Calculated properties

Q: What does rigid-ion Morse (force field) give for clinoenstatite-type MgGeO3 (at 6 GPa)?
A: The atomic volume is 11 Å³ per atom.
In experiments on MgGeO3 (C2/c) at ambient pressure, the volume is 10.88 Å³/atom (293 K, diffraction).

Task: estimate the LDA result for kesterite Cu2ZnGeSe4.
Answer: atomic volume 21 Å³ per atom
Experimentally, Cu2ZnGeSe4 (I-42m) has a volume of 21.73 Å³/atom (diffraction).

Q: What does PET-MAD-S 1.6+D3(BJ) (machine-learned potential) give for Cs2SnBr3I3 (space group Fmm2)?
A: The atomic volume is 39 Å³ per atom.

Task: estimate the PBE result for Li2PdCd (space group Fm-3m).
Answer: atomic volume 15 Å³ per atom